{"formula": "Ni-Pd-Zn compound Ni5Pd2Zn", "sg": "I4/mmm", "xc": "PBEsol", "volume [Å³/atom]": 11.8}
{"formula": "ordered Cu2GeTe0.5S0.5Se2", "sg": "Cm", "case": "(010) plane strained biaxially by -2%", "xc": "r²SCAN", "volume [Å³/atom]": 21.3}
{"formula": "ZrTi5Ga2O2", "sg": "Amm2", "xc": "HSE06", "volume [Å³/atom]": 13.9}
{"formula": "Co-Pt compound Co3Pt8", "sg": "C2/m", "xc": "SevenNet-l3i5 (machine-learned potential)", "volume [Å³/atom]": 14.6}
{"formula": "VRu2HfN4", "sg": "P3m1", "xc": "PBEsol", "volume [Å³/atom]": 10.0}
{"formula": "cubic perovskite SrSiO3", "case": "(001) plane strained biaxially by -1%", "xc": "LDA", "volume [Å³/atom]": 9.5, "observed": "unstrained SrSiO3 (C2/c): volume 14.87 Å³/atom (293 K, diffraction)"}
{"formula": "CGe13Si2", "sg": "P3m1", "case": "(0001) plane strained biaxially by -1%", "xc": "PET-MAD-S 1.6 (machine-learned potential)", "volume [Å³/atom]": 20.8}
{"formula": "cesium potassium chloride CsK2Cl3", "sg": "P-3m1", "xc": "PBEsol", "volume [Å³/atom]": 33.6}
{"formula": "Co-Pt-Cu compound Co4PtCu", "sg": "P-6", "xc": "EAM (force field)", "volume [Å³/atom]": 11.5}
{"formula": "lead zirconium oxide Pb2ZrO6", "sg": "P-3m1", "xc": "PBEsol", "volume [Å³/atom]": 12.1}
{"formula": "monoclinic Ba2BiTaO6", "xc": "PBEsol", "volume [Å³/atom]": 15.5}
{"formula": "K2CaTiSe4", "sg": "P2/m", "xc": "optPBE-vdW", "volume [Å³/atom]": 27.3}